* TaLaSn₂O₆ (space group C2/m, monoclinic): SevenNet-0 (machine-learned potential) atomic volume 15.9 Å³/atom
* Al (space group Fm-3m): DFT (PBEsol) (remark: doubtful) atomic volume 16.2 Å³/atom [measured: volume = 16.41 Å³/atom (diffraction)]
* FeBiSc₂O₆ (space group Cm, monoclinic), (001) biaxial strain, ε = -2%: DFT (PBEsol) atomic volume 16.5 Å³/atom
* hcp In (space group P63/mmc): SevenNet-l3i5 (machine-learned potential) (remark: doubtful: it relaxed to a cell whose proportions differ from the given one's by over 8%) atomic volume 27.8 Å³/atom [measured: In (I4/mmm): volume = 26.14 Å³/atom (diffraction)]
* SnIn₂Cu₂Sb (space group P4̄m2, tetragonal): DFT (PBEsol) atomic volume 21.3 Å³/atom
* orthorhombic perovskite ZrBaS₃, (100) biaxial strain, ε = +2%: r2SCAN meta-GGA atomic volume 25.2 Å³/atom
* NiMo₂ (space group Fm3̄m, cubic): EAM (force field) atomic volume 17.2 Å³/atom
* SiGe (space group P3m1), -0.75% uniaxial strain along [0001]: Tersoff (force field) atomic volume 21.2 Å³/atom
* BiInNi₂ (space group P4mm, tetragonal), under 4 GPa: DFT (PBEsol) atomic volume 16.7 Å³/atom
* ordered Hf₀.₂₅Zr₀.₇₅Se₂ (space group Pmmm, orthorhombic): DFT (PBEsol) atomic volume 22.5 Å³/atom
* Ti3Ta3Al2C4 (space group P3m1), -0.5% biaxial strain in the (10-10) plane: MACE-MPA-0 (machine-learned potential) atomic volume 12.7 Å³/atom
* HfTiNi2Sn2 (space group Pmn21): DFT (PBE) atomic volume 18.4 Å³/atom